Calculations on Cu3BiS3 (P212121) with revPBE yield a lattice constant a of 6.811 Å, a lattice constant b of 8.229 Å and a lattice constant c of 10.459 Å. In the lab, it shows a = 6.706 Å (300 K, powder XRD, on the paper's own axes).
With vdW-DF3-opt2, we obtain for ZnAs (Pbca) a lattice constant a of 5.716 Å, a lattice constant b of 7.261 Å and a lattice constant c of 7.565 Å. Experiment gives it a = 5.673, b = 7.275, c = 7.557 Å (300 K, diffraction, on the paper's own axes).
Calculations on rock-salt CsF (Fm-3m) with DFT-r2SCAN yield a lattice constant a of 6.012 Å. As measured, it has a = 6.02 Å (NaCl structure, 293 K).
With rVV10, we obtain for hexagonal CrH (P63/mmc) a lattice constant a of 2.688 Å and a lattice constant c of 4.369 Å. Measurements on CrH (P63/mmc) find a = 2.719, c = 4.433 Å (powder, 8 K, neutron diffraction).
With revPBE, we obtain for tetragonal TlSe (I4/mcm) a lattice constant a of 8.463 Å and a lattice constant c of 7.259 Å. Experiment gives it a = 8.036, c = 7.014 Å (TlSe type (tI16)).
With DFT (LDA), we obtain for rock-salt YbTe a lattice constant a of 6.073 Å. In the lab, YbTe (Fm-3m) shows a = 6.34 Å (NaCl type).
With AM05, we obtain for cubic Laves phase V2Hf a lattice constant a of 7.218 Å. When it is measured, a = 7.388 Å (polycrystal, powder X-ray diffraction).
With revPBE, we obtain for tetragonal Pb2CsBr5 a lattice constant a of 8.839 Å and a lattice constant c of 16.951 Å. Experiment gives it a = 8.48, c = 15.25 Å (body-centered tetragonal, 300 K).